Computed values

YMn2Co3 (P6/mmm) by r2SCAN -> maximum magnetic moment on an individual atom 3.35 Bohr magnetons, magnetisation μ0M 1.44 T, absolute spin polarisation at the Fermi level 52 %, energy by which FM order is favored over the best competing order 96 meV per magnetic atom
AgZnBSe₃ (I2₁2₁2₁) by r²SCAN+rVV10 -> magnetic moment per atom 0.00 μB per atom
Sr₃Cu₂Tc₃O₁₀ (P-1) by r²SCAN+U -> formation energy -2.12 eV/atom
SiAs4Te7 (P-3m1) by the RPA on formation and cohesion (on r²SCAN's orbitals) -> RPA atomization energy per atom 2.55 eV/atom, formation energy from exact exchange plus RPA correlation (EXX+RPA) 0.06 eV/atom
InRhVO₆ (Pc) by r2SCAN -> D_calc 6.25 g cm⁻³, E_hull (compound itself excluded from the hull) 74 meV atom⁻¹, cohesive energy of the solid 5.05 eV/atom, electronic DOS g(EF) 0.11 per eV per atom
Zr₃N (P6₃22), (11-20) slab by r2SCAN -> surface formation energy 2.12 J/m²
Cr₃O₄ (I4₁/amd) by r²SCANh (remark: the magnetic order is undecided) -> maximum magnetic moment on an individual atom 3.03 Bohr magnetons, magnetisation μ0M 0.00 T, energy by which FM order is favored over the best competing order -35 meV per magnetic atom
Y₂Ge (Cmcm) by r2SCAN -> volume per atom 26.1 A^3/atom
Bi (I-43d), spin-unpolarized by r²SCAN+rVV10 -> volume per atom 31.5 A^3/atom; vs measured: Bi (R-3m): volume 35.38 Å³/atom (diffraction)
Al₂HfS₅ (R3m) by r²SCAN+rVV10 -> formation energy -1.44 eV/atom
SrRu₂Si (P2₁/m) by r2SCAN -> volume per atom 21.9 A^3/atom
GeV₂O₇ (Pa-3) by r²SCAN+rVV10 -> volume per atom 14.4 A^3/atom